{"formula": "Rb₂Sr₈Si₃S₅", "sg": "Fmm2, No. 42", "xc": "PBE", "formation energy per atom [eV atom⁻¹]": -0.97}
{"formula": "K₂CuAs", "sg": "Cmcm, No. 63", "case": "at 4.5 GPa", "xc": "r²SCAN+D3(BJ)", "CBM effective mass [m0]": 0.37}
{"formula": "BiF3", "sg": "Fm-3m", "xc": "PET-OMAD-S (machine-learned potential)", "V/N [Å3/atom]": 11.5, "observed": "volume = 12.09 Å³/atom (295 K, diffraction)"}
{"formula": "TiSe2", "case": "sheet", "xc": "WC", "electronic density of states near the Fermi level (within about 0.2 eV) [states/eV per atom]": 0.274, "in-plane ⟨Y2D⟩ [N/m]": 64.27}
{"formula": "antimony (Sb)", "sg": "P4/mmm, No. 123", "xc": "LDA", "electronic density of states near the Fermi level (within about 0.4 eV) [states/eV per atom]": 0.535}
{"formula": "MnFePtCo₅", "sg": "Pmmm, No. 47", "case": "uniaxial [010] strain of -1%", "xc": "MACE-MPA-0 (machine-learned potential)", "energy relative to the unstrained structure [meV/atom]": 1.002, "longitudinal stress in uniaxial tension (+) or compression (−) [GPa]": -2.712}
{"formula": "WMo3O12", "case": "sheet, +2% uniaxial strain in its plane, at right angles to a shortest lattice vector", "xc": "r2SCAN", "remark": "doubtful", "electron affinity χ [eV]": 7.99}
{"formula": "fluorite cadmium(II) fluoride", "sg": "Fm3̄m, No. 225", "xc": "HSE06@PBE", "computed bandgap energy [eV]": 4.92, "observed": "band gap = 7.8 eV (an indirect gap, at an unstated temperature)"}
{"formula": "MnFeAs", "sg": "P-62m", "xc": "PBE", "total magnetic moment per atom [μB per atom]": 1.48}
{"formula": "InVC₂", "sg": "P3m1, No. 156", "case": "uniaxial [0001] strain of +1%", "xc": "PBE", "cell parameter a [Å]": 3.499, "c [Å]": 10.65, "density [g/cm3]": 5.584, "average nearest-neighbor distance [Å]": 1.999, "minimum first-shell distance around C [Å]": 1.830, "longest C bond length in the first coordination shell [Å]": 2.224}
{"formula": "CrTiCN", "sg": "Cm", "case": "+1.2% biaxial strain in the (001) plane", "xc": "PBEsol", "electronic density of states near the Fermi level (within about 0.4 eV) [states/eV per atom]": 0.377, "largest on-site spin moment [Bohr magnetons]": 1.554, "energy relative to the unstrained structure [meV/atom]": 4.655, "average in-plane stress (σxx + σyy)/2 (tensile > 0) [GPa]": 7.043}
{"formula": "CaPt", "sg": "P2₁3, No. 198", "xc": "LAK", "computed direct gap Eg,dir [eV]": 0.256}